Computed values

SnMg$_2$SiO$_6$ (space group R3, No. 146) was studied in HSE06+BSE, where its index of refraction n at a wavelength of 589 nm accounting for electron-hole attraction equals 1.902.
ordered Sn$_{0.75}$Ge$_{0.25}$O$_2$ (space group P-4m2, No. 115) ((110) biaxial strain, ε$_∥$ = +2%, ε$_⊥$ = 0) was studied in G0W0+BSE, where its index of refraction n at a wavelength of 589 nm accounting for electron-hole attraction equals 2.036.
Within HSE06+BSE, ordered Cs$_{0.5}$K$_{0.5}$Br (space group Fm-3m, No. 225) is found to have an index of refraction n at a wavelength of 589 nm accounting for electron-hole attraction of 1.905.
SnHf$_3$O$_8$ (space group P-43m, No. 215) was studied in HSE06+BSE, where its index of refraction n at a wavelength of 589 nm accounting for electron-hole attraction equals 2.275.
Within HSE06+BSE, chalcopyrite beryllium silicon nitride (space group I-42d, No. 122) is found to have an index of refraction n at a wavelength of 589 nm accounting for electron-hole attraction of 2.176.
ordered Ga$_{0.25}$Al$_{0.75}$N (space group Amm2, No. 38) was studied in HSE06+BSE, where its index of refraction n at a wavelength of 589 nm accounting for electron-hole attraction equals 2.324.
Within HSE06+BSE, ordered Sn$_{0.5}$Si$_{0.5}$O$_2$ (space group Cmmm, No. 65) (uniaxially strained by +1% along [001]) is found to have an index of refraction n at a wavelength of 589 nm accounting for electron-hole attraction of 1.957.
Ge3HfO8 (space group P2/m) was studied in HSE06+BSE, where its index of refraction n at a wavelength of 589 nm accounting for electron-hole attraction equals 2.061.
AlB$_2$N$_3$ (space group Imm2, No. 44) was studied in HSE06+BSE, where its index of refraction n at a wavelength of 589 nm accounting for electron-hole attraction equals 2.182.
Within HSE06+BSE, Al$_2$MgGeN$_4$ (space group I-42m, No. 121) is found to have an index of refraction n at a wavelength of 589 nm accounting for electron-hole attraction of 2.182.
MgLa2GeO6 (space group R-3) (at 10 GPa) was studied in G0W0+BSE, where its index of refraction n at a wavelength of 589 nm accounting for electron-hole attraction equals 2.077.
Within HSE06+BSE, LuYO$_3$ (space group Pnma, No. 62) is found to have an index of refraction n at a wavelength of 589 nm accounting for electron-hole attraction of 2.083.
Within HSE06+BSE, PZT 50/50 (space group Cm, No. 8) is found to have an index of refraction n at a wavelength of 589 nm accounting for electron-hole attraction of 2.584. When PbZr0.5Ti0.5O3 (alloy, P4mm) is measured, the refractive index is 2.54 (film, ellipsometry at 633 nm).
alpha-cadmium sulfate (pressurized to 4 GPa) was studied in HSE06+BSE, where its index of refraction n at a wavelength of 589 nm accounting for electron-hole attraction equals 1.818.
CdAlSiN3 (space group P21) (+1.5% biaxial strain in the (100) plane) was studied in HSE06+BSE, where its index of refraction n at a wavelength of 589 nm accounting for electron-hole attraction equals 2.306.
Within HSE06+BSE, SnMg$_2$SiN$_4$ (space group I-42m, No. 121) (uniaxially strained by -1.5% along [100]) is found to have an index of refraction n at a wavelength of 589 nm accounting for electron-hole attraction of 2.326.